{"compound": "AgAsO3", "space_group": "C2/m", "method": "r²SCAN", "remark": "without LO-TO splitting", "top zone-centre optical mode [cm⁻¹]": 742}
{"compound": "CaSnSe3", "space_group": "R-3", "method": "r2SCAN+rVV10", "remark": "without LO-TO splitting", "top zone-centre optical mode [cm⁻¹]": 227}
{"compound": "Sr3Sc2O6", "space_group": "I4/mmm", "method": "r²SCAN", "remark": "without LO-TO splitting", "top zone-centre optical mode [cm⁻¹]": 681}
{"compound": "ScNbIr2Sb2", "space_group": "Pmn2_1", "method": "r²SCAN", "remark": "without LO-TO splitting", "top zone-centre optical mode [cm⁻¹]": 274}
{"compound": "Sr2H3I", "space_group": "P-3m1", "method": "r²SCAN", "remark": "without LO-TO splitting", "top zone-centre optical mode [cm⁻¹]": 964}
{"compound": "Sr2NH", "space_group": "R-3m", "method": "r²SCAN", "remark": "without LO-TO splitting", "top zone-centre optical mode [cm⁻¹]": 713}
{"compound": "Cs2SO4", "space_group": "Pnma", "method": "r²SCAN", "remark": "without LO-TO splitting", "top zone-centre optical mode [cm⁻¹]": 1134}
{"compound": "FeNF2", "space_group": "C2/m", "method": "r2SCAN+U+rVV10", "remark": "without LO-TO splitting", "top zone-centre optical mode [cm⁻¹]": 2406}
{"compound": "BaAg2SiF8", "space_group": "P2/m", "method": "r²SCAN", "remark": "without LO-TO splitting", "top zone-centre optical mode [cm⁻¹]": 721}
{"compound": "AgBi2S3F", "space_group": "P2_1/m", "method": "r²SCAN", "remark": "has imaginary modes; without LO-TO splitting", "top zone-centre optical mode [cm⁻¹]": 305}
{"compound": "CsCuS", "space_group": "Cmcm", "method": "r2SCAN+rVV10", "remark": "without LO-TO splitting", "top zone-centre optical mode [cm⁻¹]": 427}
{"compound": "Pb3Fe2F12", "space_group": "P-1", "method": "r2SCAN+U", "remark": "without LO-TO splitting", "top zone-centre optical mode [cm⁻¹]": 583}
{"compound": "BaCaMgP2", "space_group": "Cmc2_1", "method": "r2SCAN+rVV10", "remark": "without LO-TO splitting", "top zone-centre optical mode [cm⁻¹]": 337}
{"compound": "BaGe2F6", "space_group": "C2/c", "method": "r²SCAN", "remark": "without LO-TO splitting", "top zone-centre optical mode [cm⁻¹]": 543}
{"compound": "TmCuS2", "space_group": "Pnma", "method": "r²SCAN", "remark": "without LO-TO splitting", "top zone-centre optical mode [cm⁻¹]": 372}
{"compound": "olivine MgNiSiO4", "method": "r2SCAN+U", "remark": "without LO-TO splitting", "top zone-centre optical mode [cm⁻¹]": 964}
{"compound": "Ca2SnO4", "space_group": "Pbam", "method": "r²SCAN", "remark": "without LO-TO splitting", "top zone-centre optical mode [cm⁻¹]": 623}
{"compound": "BiFeIn2O6", "space_group": "R3", "method": "r2SCAN+U", "remark": "without LO-TO splitting", "top zone-centre optical mode [cm⁻¹]": 597}
{"compound": "La7YAl8O24", "space_group": "Pm-3m", "method": "r²SCAN", "remark": "has imaginary modes; without LO-TO splitting", "top zone-centre optical mode [cm⁻¹]": 801}
{"compound": "Sr2GaVO6", "space_group": "Fm-3m", "method": "r²SCAN", "remark": "without LO-TO splitting", "top zone-centre optical mode [cm⁻¹]": 818}
{"compound": "Sr7Zr(BO3)6", "space_group": "R-3", "method": "r²SCAN", "remark": "without LO-TO splitting", "top zone-centre optical mode [cm⁻¹]": 1368}
{"compound": "Ni2FeAsO6", "space_group": "R3", "method": "r2SCAN+U", "remark": "without LO-TO splitting", "top zone-centre optical mode [cm⁻¹]": 714}
{"compound": "BaMoO4", "space_group": "I4_1/amd", "method": "r²SCAN", "remark": "without LO-TO splitting", "top zone-centre optical mode [cm⁻¹]": 924, "expt.": "BaMoO4 (I41/a): highest zone-centre phonon 892 cm⁻¹ (spontaneous Raman)"}
{"compound": "SrAgF4", "space_group": "C2/m", "method": "r²SCAN", "remark": "without LO-TO splitting", "top zone-centre optical mode [cm⁻¹]": 425}
{"compound": "YIrO5", "space_group": "C2/c", "method": "r²SCAN", "remark": "has imaginary modes; without LO-TO splitting", "top zone-centre optical mode [cm⁻¹]": 840}
{"compound": "BaFeN2", "space_group": "Cmce", "method": "r²SCAN", "remark": "without LO-TO splitting", "top zone-centre optical mode [cm⁻¹]": 773}
{"compound": "CrO(SeO4)", "space_group": "P-1", "method": "r²SCAN", "remark": "without LO-TO splitting", "top zone-centre optical mode [cm⁻¹]": 913}
{"compound": "BaSeF6", "space_group": "R-3m", "method": "r²SCAN", "remark": "has imaginary modes; without LO-TO splitting", "top zone-centre optical mode [cm⁻¹]": 550}
{"compound": "K3Cu3P2", "space_group": "R-3m", "method": "r²SCAN", "remark": "without LO-TO splitting", "top zone-centre optical mode [cm⁻¹]": 371}
{"compound": "ScCo", "space_group": "Pm-3m", "method": "r²SCAN", "remark": "without LO-TO splitting", "top zone-centre optical mode [cm⁻¹]": 229}
{"compound": "Aurivillius-phase BaBi2Nb2O9", "method": "r²SCAN", "remark": "has imaginary modes; without LO-TO splitting", "top zone-centre optical mode [cm⁻¹]": 794}
{"compound": "Ca6Si2NF", "space_group": "Fm-3m", "method": "r²SCAN", "remark": "has imaginary modes; without LO-TO splitting", "top zone-centre optical mode [cm⁻¹]": 475}